According to DFT-HSE06, the V_Se⁰ defect (site 2 of 3) in a sheet of ordered W₀.₅Mo₀.₅S₀.₅Se₁.₅ (supercell of 36 atoms) has a theoretical widest gap near the Fermi level of 1.600 eV and a theoretical gap between filled and empty levels of 1.600 eV.
According to HISS, the Bi_Pb defect in PbClBr in #62 (1-in-8 replacement) has a theoretical widest gap near the Fermi level of 2.260 eV, a theoretical gap between filled and empty levels of 1.872 eV, a net spin moment of the cell of 1 μB and a largest spin moment on one atom of 0.453 μB.
At the r²SCAN+D3(BJ)-ATM level, the P_Al⁰ defect (site 2 of 3) in Al₆P₅Sb in #5 (supercell of 36 atoms) shows a theoretical widest gap near the Fermi level of 0.966 eV and a theoretical gap between filled and empty levels of 0.285 eV.
At the HLE17 level, Cd₂RuC₆N₆ in #162 shows a theoretical widest gap near the Fermi level of 3.382 eV and a theoretical gap between filled and empty levels of 3.382 eV.
According to mBJ, ScSbO₄ in #109 has a theoretical widest gap near the Fermi level of 2.834 eV and a theoretical gap between filled and empty levels of 2.834 eV.
According to DD-r²SCANH, the Ru_Ge defect (site 5 of 6) in germanium disulphide (GeS₂) in #7 (1-in-12 replacement) has a theoretical widest gap near the Fermi level of 2.539 eV and a theoretical gap between filled and empty levels of 2.539 eV. As measured, undoped GeS2 (amorphous, glass) has an optical gap of 3.2 eV (approximate).
According to HSE06+D3(BJ), paraelectric antimony sulphoiodide has a theoretical widest gap near the Fermi level of 2.296 eV and a theoretical gap between filled and empty levels of 2.296 eV. When it is measured, the band gap is 1.88 eV.
At the DD-RSH-CAM level, the As_Sb defect in ordered In₀.₇₅Al₀.₂₅P₀.₇₅Sb₀.₂₅ in #8 (1-in-4 replacement) shows a theoretical widest gap near the Fermi level of 1.160 eV and a theoretical gap between filled and empty levels of 1.160 eV.
According to DFT-HSE06, tin silicide (SnSi₂) in #10 has a theoretical widest gap near the Fermi level of 0.475 eV and a theoretical gap between filled and empty levels of 0.475 eV.
According to DD-RSH-CAM, the Sb_Po defect in Rb₂PoBr₆ in #225 (1-in-4 replacement) (remark: doubtful) has a theoretical widest gap near the Fermi level of 1.691 eV.
According to LDA (VWN), KTaO3 in Pm-3m has a theoretical widest gap near the Fermi level of 2.074 eV and a theoretical gap between filled and empty levels of 2.074 eV. In experiments on it, the band gap is 3.6 eV (powder, diffuse reflectance absorption spectroscopy).
At the DD-r²SCANH level, the Na_Ag⁰ defect in AgNa₂PO₄ in #121 (supercell of 32 atoms) shows a theoretical widest gap near the Fermi level of 5.279 eV and a theoretical gap between filled and empty levels of 5.279 eV.